First-principles data

| Formula | Symmetry | Theory | Calculated band gap [eV] | experiment |
|---|---|---|---|---|
| chalcopyrite ZnSiAs2 | I-42d | HSE06 | 1.75 | band gap = 1.7 eV |
| rhombohedral strontium hexafluorosilicate | No. 166 | r2SCAN+rVV10 | 8.73 | - |
| TiSiO4 | P63mc | HSE06 | 5.85 | - |
| half-Heusler LiInSn | No. 216 | HSE06 | 0.11 | - |